* SrMg2O3 (Cmc21): HSE06 computed E_gap 4.92 eV
* In4Sb3P (Pmm2): HSE06 computed E_gap 0.27 eV
* Li2SnTeO6 (Pnn2): HSEsol computed E_gap 4.43 eV; vs experiment: band gap = 4.0 eV
* PbGa2I6 (R3): HSE06 computed E_gap 3.02 eV